DFT results

MoSnSe4 (Imma) was studied in MACE-MPA-0 (machine-learned potential) (remark: without LO-TO splitting), where its highest zone-center phonon frequency equals 189 cm-1. HfZr$_3$O$_8$ (C222) (+1.5% biaxial strain parallel to (100)) was studied in DFT-LDA (remark: without LO-TO splitting), where its highest zone-center phonon frequency equals 801 cm-1. Within PET-OMAD-S (machine-learned potential), AuAgSn (R3m) (remark: without LO-TO splitting) is found to have a highest zone-center phonon frequency of 163 cm-1. LaTiAsO$_6$ (P312) (lattice parameters set to LaTiSbO$_6$ values) was studied in DFT (PBE) (remark: without LO-TO splitting), where its highest zone-center phonon frequency equals 625 cm-1. alpha-quartz SiO$_2$ (+0.8% biaxial strain parallel to (0001)) was studied in DFT (PBE) (remark: without LO-TO splitting), where its highest zone-center phonon frequency equals 1139 cm-1. Experiment gives unstrained SiO2 (P3221) a highest zone-centre phonon of 1157 cm⁻¹ (1.5 K, infrared reflectivity fit). Al$_3$P$_2$As (P3m1) (uniaxially strained by -0.5% along [0001]) was studied in DFT (PBE) (remark: without LO-TO splitting), where its highest zone-center phonon frequency equals 457 cm-1. PbB$_2$SiO$_6$ (R$\bar{3}$) was studied in SevenNet-0 (machine-learned potential) (remark: without LO-TO splitting), where its highest zone-center phonon frequency equals 1220 cm-1. Within GFN1-xTB (tight binding), wurtzite AlP (P63mc) (remark: without LO-TO splitting) is found to have a highest zone-center phonon frequency of 372 cm-1. Within rigid-ion Morse (force field), GeSi3O8 (Cmmm) (-1.5% biaxial strain in the (010) plane) (remark: without LO-TO splitting) is found to have a highest zone-center phonon frequency of 1049 cm-1. PbGe2Te2Se (P1) was studied in PET-OMat-S (machine-learned potential) (remark: without LO-TO splitting), where its highest zone-center phonon frequency equals 178 cm-1. Ba2TiPbO6 (P4mm) was studied in MACE-MPA-0 (machine-learned potential) (remark: without LO-TO splitting), where its highest zone-center phonon frequency equals 685 cm-1. Within MACE-MPA-0 (machine-learned potential), NiSn8Sb (C222) (remark: without LO-TO splitting) is found to have a highest zone-center phonon frequency of 158 cm-1. In3GaSe4 (I-42m) (+1% biaxial strain in the (001) plane) was studied in DFT-LDA (remark: without LO-TO splitting), where its highest zone-center phonon frequency equals 254 cm-1. BaInF3 (Pm-3m, No. 221) was studied in DFT (PBE) (remark: without LO-TO splitting), where its highest zone-center phonon frequency equals 192 cm-1. gupeiite (Fe$_3$Si) (lattice parameters set to Fe$_3$Al values) was studied in DFT (PBEsol) (remark: without LO-TO splitting), where its highest zone-center phonon frequency equals 304 cm-1. Within DFT (PBEsol), a sheet of CdI$_2$ (ε$_{biax}$ = +2.25% in plane) (remark: without LO-TO splitting) is found to have a highest zone-center phonon frequency of 138 cm-1.